| Crystal | Space group | Case | Theory | Remark | Result | experiment |
|---|---|---|---|---|---|---|
| BaBrTe | Immm, orthorhombic | - | HSE06 | - | density 4.769 g/cc; mean nearest-neighbour (NN) spacing 3.113 Å; unit-cell parameter a 4.857 Å; lattice parameter b 6.244 Å; lattice parameter c 15.84 Å; Te-site bond distance averaged over the first neighbor shell 2.783 Å | - |
| palmierite-type strontium orthovanadate | - | +3% biaxial strain in the (0001) plane, other dimensions held | PBEsol | - | effective mass of electrons 2.01 m0 | - |
| lithium ytterbium oxide | R-3m, rhombohedral | - | r2SCAN | 4f levels left out | direction-averaged hole mass mh (harmonic mean) 1.713 m0 | - |
| C6H2B2Cl2O4 | P-1 | at 6 GPa | r2SCAN+D3(BJ)-ATM | doubtful | direction-averaged hole mass mh (harmonic mean) 1.156 m0 | - |
| Ag2As4Mg2Sr3 | P-3m1, trigonal | - | PBEsol | - | average volume per atom 24.4 Å^3/atom | - |
| AlB2-type tantalum diboride | P6/mmm, hexagonal | -1.5% uniaxial strain along [0001] | r2SCAN | - | average volume per atom 9.1 Å^3/atom | unstrained TaB2 (P6/mmm): volume 8.81 Å³/atom (diffraction) |
| AlCu2O4Sc | R-3m, rhombohedral | - | r2SCAN | - | average volume per atom 11.4 Å^3/atom | - |
| hafnium dioxide | Pmn2_1, orthorhombic | - | LDA | doubtful | direction-averaged hole mass mh (harmonic mean) 3.290 m0 | - |
| Cd2Mg2Se3Te | C2, monoclinic | - | PBEsol | - | polycrystalline transverse sound velocity 1.763 km s⁻¹; elastic Debye temperature θD 193.1 K | - |
| C7H8P4Te | P2_1, monoclinic | - | LDA | - | effective mass of electrons 3.81 m0 | - |
| CdCl6InTi | P312, trigonal | - | WC | - | magnetic moment 0.11 μ_B/atom | - |
| SSeZr | P-4m2, tetragonal | +1% uniaxial strain along [100] | r2SCAN | - | calculated E_gap 0.36 eV | SSeZr (P-3m1): band gap 1.46 eV (single crystal, n-type, approximate) |
| La2Pd2Tl | P4/mbm, tetragonal | - | r2SCAN | - | average volume per atom 25.1 Å^3/atom | - |
| Co3IrRu3 | R3m, rhombohedral | - | PBEsol | - | magnetic moment 0.55 μ_B/atom | - |
| MnTe4V2 | Cm, monoclinic | - | r2SCAN | - | N(E) within ~0.2 eV of EF 0.592 states/eV per atom; spin polarization near EF 8.11 %; largest single-site spin moment (m_max) 3.787 μB | - |
| P2ScZr | R-3m, rhombohedral | +2.4% uniaxial strain along [0001] | PBEsol | - | N(E) within ~0.2 eV of EF 0.384 states/eV per atom; Fermi-surface average of vF 6.184 10⁵ m/s; elastic strain energy 4.110 meV/atom; uniaxial stress (tension positive) 3.178 GPa | - |